DFT results

According to revPBE, hexagonal AuPt (P-6m2) ((0001)-plane biaxial strain: +1.5%) has an average volume per atom of 17.4 Å³/atom. At the PET-OMat-S (machine-learned potential) level, orthorhombic CuLa2PdSi4 (Amm2) shows an average volume per atom of 19.5 Å³/atom. At the DFT-LDA level, monoclinic AlAsGa5P5 (Cm) (at 1.5 GPa) shows an average volume per atom of 19.9 Å³/atom. At the PET-OMAD-S (machine-learned potential) level, orthorhombic AsCoPdSb (Pmm2) ((001)-plane biaxial strain: -2.4%) shows an average volume per atom of 16.5 Å³/atom. At the GFN1-xTB (tight binding) level, trigonal AlGaIn4N6 (P3m1) shows an average volume per atom of 15.7 Å³/atom. According to SevenNet-l3i5 (machine-learned potential), cubic GdNiO3 (Pm-3m) (at 3 GPa) has an average volume per atom of 10.7 Å³/atom. According to DFT (PBE), PtNiSi2 (Pmn21) (-2% biaxial strain in the (001) plane) has an average volume per atom of 13.6 Å³/atom. At the PET-MAD-S 1.6+D3(BJ) (machine-learned potential) level, rhombohedral Bi2S3 (R-3m) ((0001)-plane biaxial strain: +0.75%) shows an average volume per atom of 26.1 Å³/atom. Experimentally, unstrained Bi2S3 (Pnma) has a volume of 25.35 Å³/atom (diffraction). According to PBE+U, Gd2Cu2Pb (P4/mbm) has an average volume per atom of 22.7 Å³/atom. According to MACE-MPA-0 (machine-learned potential), α-Sn (Fd-3m) ((111)-plane biaxial strain: +0.5%) has an average volume per atom of 36.0 Å³/atom. In experiments on unstrained Sn (Fd-3m), the volume is 34.19 Å³/atom (diffraction). At the PET-MAD-S 1.6 (machine-learned potential) level, orthorhombic CdHgSTe (Pmm2) ((001)-plane biaxial strain: +1%) shows an average volume per atom of 30.3 Å³/atom. At the r2SCAN meta-GGA level, trigonal In4N8Sc3Y (P3m1) ((11-20)-plane biaxial strain: -2%) shows an average volume per atom of 15.1 Å³/atom. At the DFT (PBE) level, tetragonal Li2PbSn (P4/mmm) (+1.5% strain applied along the [110] axis) shows an average volume per atom of 21.8 Å³/atom. According to Stillinger-Weber (force field), trigonal ordered ZnS0.5Se0.5 (P3m1) ((0001)-plane biaxial strain: +0.75%) has an average volume per atom of 21.6 Å³/atom. At the r2SCAN meta-GGA level, orthorhombic TaW (Cmmm) (-3% strain applied along the [010] axis) shows an average volume per atom of 16.7 Å³/atom. At the PET-MAD-S 1.6 (machine-learned potential) level, cubic CaIn2Li (F-43m) shows an average volume per atom of 23.8 Å³/atom. According to PET-OMAD-S (machine-learned potential), orthorhombic Ga2InP3 (Imm2) (at 8 GPa) has an average volume per atom of 19.9 Å³/atom. At the DFT (PBEsol) level, InGa2AsSb2 (I-4m2) (-0.5% uniaxial strain along [100]) shows an average volume per atom of 28.3 Å³/atom. According to r2SCAN meta-GGA, tetragonal Co2Ni3Si10 (I4/mmm) has an average volume per atom of 12.7 Å³/atom. According to DFT (PBEsol), orthorhombic AlMo3Nb3Pt (Pmm2) (-2% strain applied along the [100] axis) has an average volume per atom of 15.8 Å³/atom. According to DFT (PBE), GaAlO3 (Imma) (at 9 GPa) has an average volume per atom of 9.0 Å³/atom. At the revTPSS level, 2H-SiC (P63mc) (at 12 GPa, started as wurtzite) shows an average volume per atom of 9.8 Å³/atom. When SiC (P63mc) at ambient pressure is measured, the volume is 10.34 Å³/atom (diffraction). According to revPBE, orthorhombic CdMgNiY2 (Cmmm) has an average volume per atom of 24.0 Å³/atom. According to PET-OMat-S (machine-learned potential), triclinic H8Li2TiZn (P-1) (-1.5% strain applied along the [001] axis) (remark: doubtful: it relaxed to a cell whose proportions differ from the given one's by over 8%) has an average volume per atom of 9.4 Å³/atom.